Computed values

Sn₃PtS₇Te [R3m, rhombohedral] | GGA-PBEsol | formation energy -0.39 eV/atom
Zr2Ag3 [P4/nmm] | PET-MAD-S 1.6 (machine-learned potential) | lowest Γ-point phonon frequency excluding acoustic modes (imaginary reported as negative) 51.48 cm-1
RbBrF₂ [P6₃/mmc, hexagonal], +2.25% shear deformation between [0001] and [11̄00] | r²SCAN | relative permittivity ε_r (electronic contribution, averaged over directions) 2.111 | mean long-wavelength refractive index 1.453
Ba₂Bi₂O₅ [P2₁/c, monoclinic] | HSE | formation energy -1.90 eV/atom
SrMgGaAl₂ [Imm2, orthorhombic] | DFT-LDA | density of states N(E) averaged over approximately E_F ± 0.2 eV 0.269 states/eV per atom
ordered Sn₀.₁₂₅Ge₀.₆₂₅Si₀.₂₅ [Amm2, orthorhombic] | r²SCAN | a 4.042 Å | b 8.116 Å | unit cell dimension c 11.47 Å | volumetric mass density 4.747 g cm⁻³ | average nearest-neighbor distance ⟨d_NN⟩ 2.455 Å
Nb₃CrMo₄ [P4/mmm, tetragonal] | r²SCAN | lowest Γ-point phonon frequency excluding acoustic modes (imaginary reported as negative) 61.64 cm-1
NbAu₃ [R3̄m, rhombohedral] | HSE (remark: doubtful: it relaxed to a cell whose proportions differ from the given one's by over 8%) | calculated band gap 0.00 eV
ordered Zn₀.₇₅Cd₀.₂₅Te [P4̄3m, cubic] | GGA-PBEsol | average lattice thermal conductivity at 300 K 8.081 W m-1 K-1 | mean κ_lat of the monoisotopic crystal at T = 300 K 8.305 W m-1 K-1
MoTi₈ [I4/mmm, tetragonal] | r²SCAN | formation energy 0.06 eV/atom
Cu₂SnTe₃ [Imm2, orthorhombic], +2% (010) biaxial strain | GGA-PBEsol | mean atomic volume 28.6 A^3/atom
V2Ir3 [I4/mmm] | HISS | density of states N(E) averaged over approximately E_F ± 0.2 eV 0.830 states/eV per atom
CuAl₄GaO₈ [R3m, rhombohedral] | GGA-PBEsol | average electron effective mass 0.33 m_0
IrLiIn₂ [Fm3̄m, cubic], in the IrRhIn₂ lattice | TPSS | calculated band gap 0.00 eV
Cu₂ZnHfSe₄ [I4̄, tetragonal] | r²SCAN | volumetric mass density 6.214 g cm⁻³ | average nearest-neighbor distance ⟨d_NN⟩ 2.444 Å | a 5.670 Å | unit cell dimension c 11.42 Å | mean distance d_avg of the 4 nearest atoms from the Hf site 2.533 Å
iodyl fluoride [Cc, monoclinic], +1% (010) biaxial strain | PBEsol+D3(BJ) (remark: doubtful: this method may have relaxed the cell to another structure than the given one) | mean atomic volume 14.3 A^3/atom
Ta3NbW2Ru2 [Pmm2] | r²SCAN | λ_e-ph 0.217 | average distance an electron travels between collisions at 300 K 17.25 nm
SrMgCuZn [R3m, rhombohedral] | BEEF-vdW | density of states N(E) averaged over approximately E_F ± 0.2 eV 0.590 states/eV per atom | Fermi-surface average of v_F 5.966 10⁵ m/s
Mg₃ZnTi₂O₈ [R3̄m, rhombohedral] | r2SCAN+D3(BJ) (remark: doubtful: it includes the strain energy of another functional's geometry) | formation energy -3.00 eV/atom
CaZrSiGeO7 [P1] | GGA-PBEsol | average electron effective mass 0.57 m_0
NbTa₂Mo₆ [P3̄1m, trigonal] | GGA-PBEsol | mean atomic volume 16.0 A^3/atom
PbTi₂O₅ [Pmmn, orthorhombic] | HSE | calculated minimum direct band gap 3.909 eV
YZrCu₂Al₂ [P6̄m2, hexagonal], in the YZrCu₂Ga₂ lattice | SOGGA11 | density of states N(E) averaged over approximately E_F ± 0.2 eV 0.864 states/eV per atom
2H-barium nickelate [P6₃/mmc, hexagonal] | HSE | mean atomic volume 13.2 A^3/atom [experimental value: volume 13.20 Å³/atom (diffraction)]